DFT results

According to DFT (PBEsol), the samarium palladium boride SmPd3B [Pm-3m] has a V/N of 15.9 Å3/atom. Measurements on SmPd3B (Pm-3m) find a volume of 14.36 Å³/atom (diffraction).